{"formula": "YAgO3", "sg": "R-3c", "xc": "PBEsol", "remark": "without LO-TO splitting", "ω_max(Γ) [cm⁻¹]": 588}
{"formula": "trigonal ordered CdSe0.5Te0.5", "sg": "P3m1", "xc": "r2SCAN", "calculated minimum direct band gap [eV]": 0.666}
{"formula": "hexagonal CaCo3CuB (calcium cobalt copper boride)", "sg": "P6/mmm", "xc": "SevenNet-0 (machine-learned potential)", "frequency of the lowest Γ-point optical mode (negative values denote imaginary frequencies) [cm⁻¹]": 94.24}
{"formula": "cubic Ca3GeO5", "sg": "P-43m", "case": "(001)-plane biaxial strain: -0.5%", "xc": "HSE06", "effective mass of electrons [mₑ]": 0.42}
{"formula": "rhombohedral Al7As3Sb4", "sg": "R3", "case": "lattice parameters set to Ga7As3Sb4 values", "xc": "PBEsol", "effective mass of electrons [mₑ]": 0.32}
{"formula": "monoclinic TaNb4CrC3 (tantalum niobium chromium carbide)", "sg": "Cm", "xc": "mBEEF", "remark": "doubtful: it includes the strain energy of another functional's geometry", "formation energy from the elements [eV atom⁻¹]": -0.37}
{"formula": "orthorhombic Pb2MgSe3 (lead magnesium selenide)", "sg": "Immm", "case": "(001)-plane biaxial strain: +3%", "xc": "r2SCAN", "V/N [A^3/atom]": 27.7}
{"formula": "LaFe2Ga", "sg": "P63/mmc", "xc": "PBEsol", "remark": "doubtful", "total magnetic moment per atom [μB per atom]": 0.58}
{"formula": "triclinic BiTl2FeO6 (bismuth thallium iron oxide)", "sg": "P1", "case": "120° spiral magnetic order", "xc": "HSE06", "total magnetic moment per atom [μB per atom]": 0.00}
{"formula": "hexagonal GdHgGa intermetallic", "sg": "P63/mmc", "case": "[1-100] axis strained uniaxially by +1%", "xc": "PBEsol", "lattice parameter a [Å]": 4.645, "c [Å]": 7.100, "mass density [g/cc]": 10.77, "mean nearest-neighbour (NN) spacing [Å]": 2.846, "min. Ga–1NN distance [Å]": 2.668, "longest Ga–neighbour distance in the first coordination sphere [Å]": 2.685}
{"formula": "tetragonal CrPd9Au2 intermetallic", "sg": "I4/mmm", "xc": "LDA", "density of states within about 0.4 eV of the Fermi energy [states/eV per atom]": 1.300, "spin polarization near the Fermi level [%]": 22.44, "largest local spin magnetic moment μ_spin [μB]": 2.862}
{"formula": "monoclinic MnFe intermetallic", "sg": "C2/m", "xc": "SevenNet-0 (machine-learned potential)", "formation energy from the elements [eV atom⁻¹]": 0.01}
{"formula": "monoclinic gallium bismuthide", "sg": "P2/m", "xc": "MACE-MPA-0 (machine-learned potential)", "formation energy from the elements [eV atom⁻¹]": 0.08}
{"formula": "orthorhombic Fe3Pd intermetallic", "sg": "Pmmn", "xc": "EAM (force field)", "V/N [A^3/atom]": 12.6, "measured": "Fe3Pd (Pm-3m): volume 13.91 Å³/atom (diffraction)"}
{"formula": "tetragonal Rb2HfClBr5", "sg": "I4mm", "xc": "HSE06", "calculated minimum direct band gap [eV]": 4.427}
{"formula": "monoclinic Ti2CoSb (titanium cobalt antimonide)", "sg": "P21/m", "case": "lattice parameters set to Zr2CoSb values", "xc": "PET-OMat-S (machine-learned potential)", "VRH shear modulus G [GPa]": 30.34, "VRH Young's modulus [GPa]": 75.48, "Poisson's ratio ν_H in the Hill approximation": 0.244, "longitudinal acoustic velocity (polycrystalline average) [km s⁻¹]": 3.941, "aggregate shear-wave velocity V_S [km s⁻¹]": 2.294, "Debye temperature from elastic wave velocities [K]": 279.6}